DFT results

[DFT-HSE06] CsRbIn2Te4 in C2, P dopant on a Te site (P_Te) (site 2 of 2), 1/16 substitution: computed widest DOS gap near the Fermi level EF = 1.117 eV, computed energy of the lowest unoccupied state relative to the highest occupied state = 0.934 eV, net spin magnetic moment per cell = 1 Bohr magnetons, maximum atom-resolved spin moment = 0.414 Bohr magnetons
[DFT (LDA)] GeSi3O8 in C2/m, N dopant on an O site (N_O) (site 2 of 3), N doping level: 6.25%: computed widest DOS gap near the Fermi level EF = 2.699 eV, computed energy of the lowest unoccupied state relative to the highest occupied state = 0.613 eV
[DFT-PBEsol] GeSiO4 in Cmmm, neutral O vacancy (V_O) (next to 2 Ge and 1 Si), supercell of 24 atoms: computed widest DOS gap near the Fermi level EF = 2.150 eV, computed energy of the lowest unoccupied state relative to the highest occupied state = 2.150 eV
[r2SCAN+D3(BJ)] W2SSe3 in P3m1, P dopant on a S site (P_S), 1/4 substitution: computed widest DOS gap near the Fermi level EF = 0.636 eV, computed energy of the lowest unoccupied state relative to the highest occupied state = 0.000 eV
[DFT-PBE] cubic WO3, neutral O vacancy (V_O), supercell of 32 atoms: computed widest DOS gap near the Fermi level EF = 0.701 eV, computed energy of the lowest unoccupied state relative to the highest occupied state = 0.000 eV; vs experiment: undoped WO3 (phase not stated): band gap = 2.8 eV (indirect, approximate)
[DFT (LDA)] Sn3GeO8 in Immm, neutral O vacancy (V_O) (site 1 of 3), supercell of 24 atoms: computed widest DOS gap near the Fermi level EF = 1.097 eV, computed energy of the lowest unoccupied state relative to the highest occupied state = 1.097 eV
[DFT-PBEsol] Sn3SiC4 in P-43m, neutral Si vacancy (V_Si), supercell of 32 atoms: computed widest DOS gap near the Fermi level EF = 1.013 eV, computed energy of the lowest unoccupied state relative to the highest occupied state = 0.000 eV
[HSE06@PBE] rhombohedral In2O3, N dopant on an O site (N_O), N doping level: 16.7%: computed widest DOS gap near the Fermi level EF = 1.591 eV, computed energy of the lowest unoccupied state relative to the highest occupied state = 1.591 eV, net spin magnetic moment per cell = 1 Bohr magnetons, maximum atom-resolved spin moment = 0.278 Bohr magnetons; vs experiment: undoped In2O3 (corundum type, R-3c): band gap = 3.0 eV (approximate)
[HSEsol] InSbSe2Te, Sn dopant on a Sb site (Sn_Sb) in a sheet, Sn doping level: 14.3% (remark: doubtful: the step to a band edge, which was taken from another method's bands, may not hold here): computed widest DOS gap near the Fermi level EF = 0.559 eV, computed energy of the lowest unoccupied state relative to the highest occupied state = 0.172 eV
[HSE06@PBE] W3S5Te, ultrathin sheet: computed widest DOS gap near the Fermi level EF = 2.295 eV, computed energy of the lowest unoccupied state relative to the highest occupied state = 2.295 eV
[r2SCANh] CdInGaSe4 in I-4: computed widest DOS gap near the Fermi level EF = 2.133 eV, computed energy of the lowest unoccupied state relative to the highest occupied state = 2.133 eV
[DFT-PBEsol] ferroelectric LiTaO3 in R3c, Ti substituting for Ta, 1 in 8: computed widest DOS gap near the Fermi level EF = 3.466 eV, computed energy of the lowest unoccupied state relative to the highest occupied state = 0.000 eV; vs experiment: undoped LiTaO3 (R3c): band gap = 4.7 eV
[DFT-PBE] WSSe in Pm, neutral Se vacancy (V_Se) (site 2 of 4), supercell of 24 atoms: computed widest DOS gap near the Fermi level EF = 0.273 eV, computed energy of the lowest unoccupied state relative to the highest occupied state = 0.273 eV; vs experiment: WSSe (P3m1): optical gap = 1.89 eV (film, 1 layer, 4 K, reflectance contrast and photoluminescence)
[DFT-PBE] Ga3Al5N8 in Cm, C dopant on a N site (C_N) (site 4 of 8), C doping level: 6.25%: computed widest DOS gap near the Fermi level EF = 2.862 eV, computed energy of the lowest unoccupied state relative to the highest occupied state = 0.000 eV
[DFT-PBE] Ge2SiN4 in Pm, Al dopant on a Ge site (Al_Ge) (site 3 of 4), 1/12 substitution (remark: doubtful: the moment doesn't fit the electron count, so bands are partly filled on this k-mesh): computed widest DOS gap near the Fermi level EF = 2.629 eV, computed energy of the lowest unoccupied state relative to the highest occupied state = 0.000 eV
[AM05] SrF2 in Pnma, S substituting for F (3-fold site), 1 in 16: computed widest DOS gap near the Fermi level EF = 4.868 eV, computed energy of the lowest unoccupied state relative to the highest occupied state = 0.200 eV
[DFT-HSE06] Ge15Si in P3m1: computed widest DOS gap near the Fermi level EF = 0.374 eV, computed energy of the lowest unoccupied state relative to the highest occupied state = 0.374 eV
[LAK] HfSnO4 in Cmmm: computed widest DOS gap near the Fermi level EF = 3.091 eV, computed energy of the lowest unoccupied state relative to the highest occupied state = 3.091 eV
[DFT-HSE06] Sr2ZrTiO6 in I4/m: computed widest DOS gap near the Fermi level EF = 4.267 eV, computed energy of the lowest unoccupied state relative to the highest occupied state = 4.267 eV
[DFT-HSE06] K5CuSb2 in R-3m, Sn dopant on a Sb site (Sn_Sb), (0001) biaxial strain ε∥ = +1.2% (ordered-cell indexing), 1 of 8 sublattice sites (remark: doubtful): computed widest DOS gap near the Fermi level EF = 0.523 eV
[DFT-PBE] GeSi5N8 in I-4, neutral Si vacancy (V_Si) (site 2 of 2), supercell of 28 atoms: computed widest DOS gap near the Fermi level EF = 2.515 eV, computed energy of the lowest unoccupied state relative to the highest occupied state = 0.000 eV
[HSE06@PBE] Ga3AlO6 in R3, In dopant on an Al site (In_Al), 1/4 substitution: computed widest DOS gap near the Fermi level EF = 4.624 eV, computed energy of the lowest unoccupied state relative to the highest occupied state = 4.624 eV; vs experiment: Al0.5Ga1.5O3 (alloy, monoclinic beta, C2/m): band gap = 5.15 eV (film, XPS energy loss onset)
[PBE+D3(BJ)] chalcopyrite BeSiN2 in I-42d, neutral H interstitial (H_i), supercell of 32 atoms: computed widest DOS gap near the Fermi level EF = 2.725 eV, computed energy of the lowest unoccupied state relative to the highest occupied state = 0.000 eV
[HSE06@PBE] ZnS in Cm, neutral S vacancy (V_S) (site 5 of 5), supercell of 30 atoms: computed widest DOS gap near the Fermi level EF = 2.927 eV, computed energy of the lowest unoccupied state relative to the highest occupied state = 2.927 eV; vs experiment: undoped ZnS (sphalerite, F-43m): band gap = 3.54 eV (298 K)